1. Ni3PdSi4 (P2_1/m): DFT-r2SCAN heat of formation -0.46 eV per atom
2. MnTa2Se4 (C2/m): DFT-r2SCAN elastic constant C44 63.5 GPa, elastic constant C55 38.8 GPa, elastic constant C66 25.8 GPa, elastic constant C15 -9.9 GPa, elastic constant C25 10.0 GPa, elastic constant C35 -9.4 GPa
3. Ni2PdPt9 (P4/mmm): DFT-HSE06 calculated E_g 0.00 eV
4. Eu5Cd2Sb5F (Cmcm), 121Sb Mössbauer spectrum: r2SCAN+rVV10 site-averaged isomer shift δ_IS (rel. to InSb) 0.83 mm/s
5. V2O5 (Fdd2): DFT-r2SCAN b-axis electron effective mass 1.8 m0, effective mass of electrons along the crystallographic a axis 1.9 m0, electron effective mass along [001] 14 m0
6. Ce2SeF4 (R-3m): r2SCAN+U electron occupation of the 2p subshell per fluorine atom 5.5, occupied F 2p band center relative to the valence band maximum -5.56 eV
7. YScCu4 (Immm): DFT-r2SCAN energy width ΔE of the hyperbolic window 0.00 eV, mean interband ε″ (800–2500 nm) 45
8. BaTiSe3 (Cmc2_1): DFT-HSE06 calculated direct band gap 0.05 eV, calculated band gap including spin-orbit coupling 0.12 eV, calculated direct band gap with SOC 0.12 eV; vs experiment: BaTiSe3 (P31c): band gap = 0.2 eV (lowest absorption edge in polarised infrared transmission)
9. MgZnPbAs2 (P3m1): r2SCAN shifted to the HSE06 gap calculated E_onset − E_g 0.71 eV, threshold energy for direct absorption of 10 per micrometer 1.70 eV, direct-transition absorption coefficient α(589 nm) 41 per μm, ideal solar conversion efficiency of a 0.5 micron thick PV cell without phonon-assisted absorption 5.0 %
10. Ba3In3Al2 (Cmcm): DFT-r2SCAN V_zz at the Al nucleus -0.20 ×10²¹ V/m², asymmetry parameter η of the Al EFG tensor 0.50, magnitude of C_Q(Al) 0.726 MHz, max. NQR freq. (Al) 0.209 MHz
11. TaRhGa (P-6m2): DFT-r2SCAN Ta 5d contribution to N(E_F) in states per eV per Ta atom 0.61, Rh 4d contribution to N(E_F) in states per eV per Rh atom 0.30, Ga 4s contribution to N(E_F) in states per eV per Ga atom 0.016, Ga 4p contribution to N(E_F) in states per eV per Ga atom 0.17
12. ScZn4Ga (P6/mmm): DFT-r2SCAN V/N 16.0 Å³/atom
13. Ta2NiSi2 (C2/m): DFT-r2SCAN mean interband ε″ (800–2500 nm) 39
14. Y3Ir2Si2 (Pbcm): DFT-r2SCAN Fermi-level density of states 0.47 per eV per atom
15. Cs6ReP4 (P6_3mc): r2SCAN+rVV10 ⟨V_Bader⟩(Cs) 42.3 Å³, ⟨V_Bader⟩(Re) 19.5 Å³, ⟨V_Bader⟩(P) 37.4 Å³
16. Ta2PtGa3 (P63/mmc): DFT-r2SCAN V_zz at the Ta nucleus -7.74 ×10²¹ V/m², asymmetry parameter η of the Ta EFG tensor 0.00, magnitude of C_Q(Ta) 593 MHz, max. NQR freq. (Ta) 127 MHz, V_zz at the Ga nucleus -4.07 ×10²¹ V/m², asymmetry parameter η of the Ga EFG tensor 0.88